First-principles data

When Cs3LaIn2S6 [Cm] is calculated with PET-OMat-S (machine-learned potential), the V/N is 30 Å³/atom. We ran PBEsol on Pb3Hf2O7 [#139] and found that its V/N is 15 Å³/atom. We ran LDA on NiPd5 [#65] and found that its near-Fermi-level density of states (DOS, window half-width ≈ 0.2 eV) is 1.923 states/eV per atom, its near-E_F spin polarization is -42.59 % and its largest single-site spin moment (m_max) is 0.842 μ_B. We ran r2SCAN on MoAlSi [#43] (lattice parameters set to TaAlSi values) and found that its electron-phonon resistivity at 300 K is 46 μΩ·cm. When SrNiMn2 [R3m] is calculated with PBEsol (remark: not the ground state), the computed energy band gap is 0.0 eV. We ran PBEsol on Al5C3N [#186] ([11-20] axis strained uniaxially by +1%) (remark: without LO-TO splitting) and found that its maximum zone-center phonon frequency (no LO-TO splitting) is 864 1/cm. In the lab, unstrained Al5C3N (P63mc) shows a highest zone-centre phonon of 855 cm⁻¹ (powder, Raman backscattering). When In7PAs6 [#160] is calculated with r2SCAN (remark: without LO-TO splitting), the maximum zone-center phonon frequency (no LO-TO splitting) is 316 1/cm. We ran r2SCAN on BaZnO2 [Cmcm] (-0.5% biaxial strain in the (001) plane) and found that its E_strain is 0.567 meV atom⁻¹ and its mean in-plane stress σ_∥ (positive = tensile) is -1.165 GPa.